{"formula": "NaCu2CrF7", "sg": "C2/c", "xc": "r²SCAN", "net magnetic moment [μB/atom]": 0.4}
{"formula": "Hg2TeS", "sg": "P-4m2", "xc": "GGA-PBE", "formation energy [eV/atom]": -0.1}
{"formula": "Ta2O5 (tantalum(V) oxide)", "sg": "Cmmm", "case": "started as P2/m", "xc": "RPBE", "formation energy [eV/atom]": -2.7, "expt.": "Ta2O5 (phase not stated): formation enthalpy -2100 kJ/mol (298 K)"}
{"formula": "MgF2", "sg": "Imma", "case": "started as Imma", "xc": "GGA-PBE", "volume [Å³/atom]": 19, "expt.": "MgF2 (P42/mnm): volume 10.87 Å³/atom (diffraction)"}
{"formula": "AsTaF8", "sg": "Cmmm", "xc": "PBE+D3(BJ)", "longest distance from Ta to its first shell of neighbours [Å]": 1.955}
{"formula": "NaLaTi2O6 (sodium lanthanum titanate)", "sg": "I-42m", "xc": "GGA-PBE", "density [g/cm³]": 4.988, "mean distance to the nearest neighbour [Å]": 2.078, "lattice constant a [Å]": 5.470, "lattice constant c [Å]": 7.870, "mean distance from the Ti site to its 6 nearest neighbours [Å]": 1.968}
{"formula": "Na2GeO3 (sodium metagermanate)", "sg": "Cmc21", "case": "-1.5% biaxial strain in the (001) plane", "xc": "GGA-PBEsol", "calculated band gap [eV]": 3.1}
{"formula": "ceria (cerium(IV) oxide)", "case": "+1% biaxial strain in the (111) plane", "xc": "GGA-PBEsol", "remark": "doubtful", "hole mass (harmonic mean over directions) [m_e]": 1.363}
{"formula": "rock-salt CsCl", "sg": "Fm-3m", "case": "-1% uniaxial strain along [110]", "xc": "GW (G0W0@PBE)", "calculated smallest direct gap [eV]": 7.609, "expt.": "unstrained CsCl (Pm-3m): band gap 8.0 eV"}
{"formula": "PbZnSe2", "sg": "P3m1", "xc": "GGA-PBE", "hole mass (harmonic mean over directions) [m_e]": 0.492}
{"formula": "Lu2Sc2Si3", "sg": "P-6m2", "case": "at 6 GPa", "xc": "GGA-PBEsol", "volume [Å³/atom]": 23}
{"formula": "CdZnTe2", "sg": "R-3m", "xc": "r²SCAN", "lattice constant a [Å]": 4.164, "lattice constant c [Å]": 20.61, "density [g/cm³]": 6.969, "mean distance to the nearest neighbour [Å]": 2.921}
{"formula": "W3MoO12", "sg": "Pmm2", "case": "+3% uniaxial strain along [010]", "xc": "GGA-PBEsol", "uniaxial stress, positive in tension [GPa]": 6.548}
{"formula": "MoTi2NbN4", "sg": "P2/m", "xc": "PET-MAD-S 1.6 (machine-learned potential)", "volume [Å³/atom]": 10}
{"formula": "In2AlSb3", "sg": "I-4m2", "xc": "PET-OMat-S (machine-learned potential)", "volume [Å³/atom]": 34}
{"formula": "GaAl4As5", "sg": "R3m", "case": "-1.2% uniaxial strain along [0001]", "xc": "PET-OMat-S (machine-learned potential)", "volume [Å³/atom]": 23}
{"formula": "Ba2SrNi2O6", "sg": "I4/mmm", "xc": "PBE+U", "net magnetic moment [μB/atom]": 0.2}
{"formula": "TlCaCl3 (thallium calcium chloride)", "sg": "Pm-3m", "xc": "LDA", "density [g/cm³]": 4.194, "mean distance to the nearest neighbour [Å]": 2.804, "lattice constant a [Å]": 5.179, "mean distance from the Tl site to its 12 nearest neighbours [Å]": 3.662, "expt.": "TlCaCl3 (phase not stated): density 3.77 g/cm³"}
{"formula": "YLuTa2O8", "sg": "P2", "case": "-1.2% biaxial strain in the (010) plane", "xc": "MACE-MPA-0+D3(BJ) (machine-learned potential)", "energy relative to the unstrained cell [meV/atom]": 3.615, "mean in-plane stress, positive in tension [GPa]": -4.022}
{"formula": "MgCd3Zn2Te6", "sg": "P3m1", "xc": "PBE0@PBE", "calculated band gap [eV]": 2.4}
{"formula": "TlSe-type KInS2", "xc": "GGA-PBEsol", "formation energy [eV/atom]": -0.9}
{"formula": "In3AlP4", "sg": "P3m1", "xc": "GGA-PBEsol", "hole mass (harmonic mean over directions) [m_e]": 0.219}
{"formula": "rhombohedral molybdenum(IV) sulfide", "case": "+1% biaxial strain in the (0001) plane, other dimensions held", "xc": "PBE+D3(BJ)", "hole mass (harmonic mean over directions) [m_e]": 0.653, "energy relative to the unstrained cell [meV/atom]": 2.762, "mean in-plane stress, positive in tension [GPa]": 2.798, "expt.": "unstrained MoS2 (2H, P63/mmc): hole mass 0.8 m_e (in the basal plane, 20 K, ARPES)"}
{"formula": "VP2O7", "sg": "P21", "case": "+2.4% biaxial strain in the (100) plane", "xc": "SevenNet-0 (machine-learned potential)", "volume [Å³/atom]": 14, "expt.": "unstrained VP2O7 (P21): volume 12.38 Å³/atom (diffraction)"}